Computed values

MnFeCl4, nanosheet / GGA-PBEsol / lattice constant a 3.531 Å / lattice constant b 6.175 Å / mean distance to the nearest neighbour 2.452 Å / height between the outermost atoms 2.775 Å
W2ReO9 (Cmmm), +0.75% uniaxial strain along [100] / GGA-PBE / lattice constant a 5.446 Å / lattice constant b 16.13 Å / lattice constant c 3.819 Å / density 6.907 g/cm³ / mean distance to the nearest neighbour 1.902 Å / shortest distance from Re to its first shell of neighbours 1.892 Å
orthorhombic Ti3Ni3Ga2B (Amm2), +1% (001) biaxial strain / GGA-PBEsol / lattice constant a 3.013 Å / lattice constant b 11.61 Å / lattice constant c 6.553 Å / density 6.809 g/cm³ / mean distance to the nearest neighbour 2.323 Å / shortest distance from Ga to its first shell of neighbours 2.439 Å
awaruite (Ni3Fe) / GGA-PBE / lattice constant a 3.543 Å / density 8.660 g/cm³ / mean distance to the nearest neighbour 2.505 Å / shortest distance from Ni to another atom 2.505 Å; vs measured: a = 3.54 Å (L1_2)
In5P2As3 (C2) / r²SCAN / lattice constant a 13.47 Å / lattice constant b 6.025 Å / lattice constant c 9.523 Å / density 5.230 g/cm³ / mean distance to the nearest neighbour 2.585 Å / β of the conventional cell 135.0 °
hexagonal AlBNP (P-6m2), +1% uniaxial strain parallel to [11-20] / PBE+D3(BJ) / lattice constant a 3.157 Å / lattice constant c 6.521 Å / density 2.425 g/cm³ / mean distance to the nearest neighbour 1.825 Å / shortest distance from B to its first shell of neighbours 1.823 Å / longest distance from B to its first shell of neighbours 1.832 Å
trigonal In2BAsBi2 (P3m1), at p = 2 GPa / GGA-PBEsol / lattice constant a 4.185 Å / lattice constant c 10.85 Å / density 7.398 g/cm³ / mean distance to the nearest neighbour 2.472 Å / mean distance from the B site to its 4 nearest neighbours 2.399 Å
NaInS2 (R-3m), +2% biaxial strain in the (0001) plane / GGA-PBEsol / lattice constant a 3.876 Å / lattice constant c 19.62 Å / density 3.942 g/cm³ / mean distance to the nearest neighbour 2.716 Å / shortest distance from In to its first shell of neighbours 2.656 Å / longest distance from In to its first shell of neighbours 2.656 Å; vs measured: unstrained NaInS2 (R-3m): a = 3.803, c = 19.89 Å (powder, X-ray diffraction)
Fe2Ir3B (P4332) / GGA-PBE / lattice constant a 6.733 Å
HfPtTe4 (P2/m) / PBE+D3(BJ) / lattice constant a 6.085 Å / lattice constant b 3.996 Å / lattice constant c 6.678 Å / density 9.042 g/cm³ / mean distance to the nearest neighbour 2.771 Å / β of the conventional cell 91.15 °
orthorhombic HfPtSi2 (Pmc21), -1.2% (010) biaxial strain / r²SCAN / lattice constant a 3.236 Å / lattice constant b 6.762 Å / lattice constant c 5.965 Å / density 10.93 g/cm³ / mean distance to the nearest neighbour 2.537 Å / shortest distance from Pt to its first shell of neighbours 2.463 Å
CaCuOS (Cmcm) / GGA-PBE / lattice constant a 3.455 Å / lattice constant b 12.64 Å / lattice constant c 5.718 Å / density 4.035 g/cm³ / mean distance to the nearest neighbour 2.189 Å